DFT results

K2NiF4-type strontium orthotitanate, at the r2SCAN geometry
functional: RPA
remark: from hcp Ti
E_form: -3.32 eV atom⁻¹
observed: formation enthalpy -2288 kJ/mol (298 K, Kubaschewski's thermochemical tables)

perovskite KMgF3 (space group Pm-3m)
functional: vdW-DF3-opt2
K0: 73 GPa
observed: bulk modulus 75.6 GPa (298 K, ultrasonic pulse superposition)

type-a potassium copper trifluoride
functional: revPBE
V/N: 15.5 Å3/atom
observed: volume 13.49 Å³/atom (diffraction)

scheelite zirconium germanate
functional: r2SCANh
computed electronic band gap: 5.59 eV

beta-disodium disulfide (space group P6₃/mmc, No. 194)
functional: DFT-PBEsol
E_form: -0.84 eV atom⁻¹
observed: formation enthalpy -398 kJ/mol (powder, 298.15 K, experimental value quoted from the National Bureau of Standards tables)

NaBaP₃O₉ (space group P2₁2₁2₁, No. 19)
functional: vdW-DF-cx
E_form: -2.50 eV atom⁻¹

C15 LaPt₂ (space group Fd3̄m, No. 227)
functional: r2SCAN+rVV10, corrected for spin-orbit coupling
E_form: -1.13 eV atom⁻¹

Pb₂VO₂(SeO₃)₂Cl (space group P2₁, No. 4), at the r2SCAN geometry
functional: PBE0
computed electronic band gap: 3.22 eV
observed: Pb2VO2(SeO3)2Cl (monoclinic): band gap 2.41 eV